In the lab, RuGa (Pm-3m) shows a volume of 13.64 Å³/atom (diffraction).
Task: estimate the RPBE result for B2 RuGa in Pm-3m.
Answer: atomic volume 14.2 Å³ per atom

Task: estimate the PBEsol result for Cs2AuF4 in I4/mmm.
Answer: atomic volume 21.6 Å³ per atom

In experiments on Ti (Im-3m), the volume is 17.68 Å³/atom (298 K, diffraction).
Task: estimate the r2SCAN result for Ti in Im-3m.
Answer: atomic volume 17.2 Å³ per atom

Q: What does MACE-MPA-0 (machine-learned potential) give for MgZnO2 in C2 (+1.5% uniaxial strain along [010])?
A: The atomic volume is 12.3 Å³ per atom.